According to optB88-vdW, LiAg2Al (space group Fm-3m) has a cell volume per atom of 15.8 A^3/atom. In the lab, it shows a volume of 15.74 Å³/atom (diffraction).
At the optB88-vdW level, CdSbBr (space group P21/m) (on the lattice of CdSbI) (remark: doubtful: differences from other cells or methods may come from unequal k-meshes, smearings or other settings; without LO-TO splitting) shows a highest-frequency Γ mode without LO–TO splitting of 171 cm⁻¹.
At the HSE06 level, HgBeZn2S2Se2 (space group P2) shows a min. Hg–1NN distance of 2.536 Å and a longest Hg–neighbour distance in the first coordination sphere of 2.603 Å.
At the vdW-DF level, Na2SrSnBr6 (space group R3) shows an E_f of -1.89 eV/atom.